| Crystal | Space group | System | Method | Result | measured |
|---|---|---|---|---|---|
| SnGe2Si2 | Cm | - | PBEsol | lattice parameter a 13.45 angstrom; length of lattice vector b 4.063 angstrom; lattice parameter c 9.960 angstrom; ρ 4.480 g/cm³; ⟨d_NN⟩ 2.434 angstrom; conventional unit cell angle β 119.3 deg | - |
| 3C-SiC | F-43m, No. 216 | at 10 GPa | LDA | mean atomic volume 9.7 Å³ per atom | SiC (F-43m) at ambient pressure: volume = 10.35 Å³/atom (diffraction) |
| WMoSTe₃ | P3m1, No. 156 | +2.4% shear strain between [11-20] and [0001] | rVV10 | ⟨d_NN⟩ 2.662 angstrom; d_min(Te–first shell) 2.742 angstrom; largest Te–ligand distance in the first coordination shell 2.770 angstrom | - |
| KAu₃NI | P3m1, No. 156 | - | PET-OMAD-S (machine-learned potential) | mean atomic volume 27.4 Å³ per atom | - |
| ScVMo₂ | P2/m, No. 10 | +3% biaxial strain in the (010) plane | PET-MAD-S 1.6 (machine-learned potential) | mean atomic volume 16.6 Å³ per atom | - |
| PtFe₃ | P4/mmm, No. 123 | - | r2SCAN | magnetic moment 2.28 μB/atom | PtFe3 (Cu3Au (L1_2) type, ordered, Pm-3m): saturation moment per atom = 2.2 μB (extrapolated to 0 K, magnetization) |
| SbGaAsN | I212121 | - | PET-OMat-S (machine-learned potential) | min. optical phonon freq. at Γ (imag. as negative) -76.55 1/cm | - |
| BiSbTe₃ | - | two-dimensional crystal, +3% biaxial strain in its plane | PBE | electron affinity 4.74 eV | - |